Simulation summary

According to DFT-HSE06, orthorhombic Ca2AgIn(110) (space group Pmma, #51) (t_film = 9.1 Å) (remark: doubtful: it includes the strain energy of another functional's geometry) has a γ_surf of 0.71 J/m^2. According to DFT-PBEsol, tetragonal CsF2 (space group I4/mmm, #139) has a DOS within ~0.2 eV of E_F of 0.465 states/eV per atom and an average Fermi velocity of 4.929 10⁵ m/s. According to r2SCAN+SOC, Al on the Ge site (6-fold site) in trigonal V10Ge7 (space group P-31m, #162) (14.3% Al doping) has a DOS within ~0.4 eV of E_F of 0.699 states/eV per atom. At the DFT-HSE06 level, triclinic CuNbO3 (space group P-1, #2) shows a theoretical smallest direct gap of 2.556 eV. Experimentally, CuNbO3 (C2/m) has a smallest direct gap of 2.09 eV (powder, diffuse reflectance). According to r2SCAN+D4+SOC, the (010) surface of Cd3S2Te (space group Fdd2) (12.8 Å film) (remark: doubtful: it includes the strain energy of another functional's geometry) has a γ_surf of 0.41 J/m^2. At the MVS level, tetragonal TiBi2(101) (space group I4/mcm, #140) (t_film = 8.9 Å) shows a DOS within ~0.2 eV of E_F of 0.666 states/eV per atom. At the DFT-r2SCAN level, orthorhombic VFePt2(100) (space group Pmmn, #59) (t_film = 4.3 Å) (remark: doubtful) shows a magnetization M of 0.33 μB/atom. At the DFT-PBEsol level, a neutral Ag-on-Mg antisite in MgAg5Zn (space group P4/mmm) (28-atom cell, from the pure elements) shows a ΔE_f of 0.66 eV. According to DFT-r2SCAN, hexagonal Hf2PdAl3 (space group P63/mmc, #194) has a length of lattice vector a of 5.297 angstrom and a lattice constant c of 8.328 angstrom. According to DFT-HSE06, orthorhombic Ag2ClBr(010) (space group Fmm2, #42) (t_film = 11.8 Å) has a conduction band minimum below the vacuum level of 3.87 eV. According to DFT-r2SCAN, the neutral Cu vacancy (12-fold site) in trigonal Ag2Cu (space group P-3m1, #164) (36-atom supercell) has an average displacement of first-nearest-neighbor atoms away from the defect site of -0.038 angstrom and a maximum atomic displacement in the host lattice of 0.097 angstrom. At the DFT-PBEsol level, Pb on the In site (4-fold site) in rhombohedral In2Ga2N3As (space group R3m, #160) (1 out of 8) shows a substitution energy E_sub of 1.96 eV. According to DFT-r2SCAN, trigonal HfTaSi2C4(11-20) (space group P3m1, #156) (t_film = 4.9 Å) has a γ_surf of 2.00 J/m^2. At the DFT (LDA) level, a neutral P antisite on the As site (site 3 of 4) in triclinic In7PAs4Sb2 (space group P1, #1) (28-atom supercell) shows a theoretical electronic gap between occupied and empty levels of 0.000 eV. At the DFT-HSE06 level, a two-dimensional (2D) nanosheet of rhombohedral GeI2 (space group R-3m, #166) (1-layer) shows a theoretical energy gap of 2.80 eV. Experimentally, bulk GeI2 (P-3m1) has a band gap of 2.59 eV (optical measurement). According to SevenNet-0 (machine-learned potential), In on the Sn site (next to 2 Ge and 2 Sn) in triclinic SnGe3 (space group P-1, #2) (1 out of 8) has a substitution energy E_sub of 0.14 eV.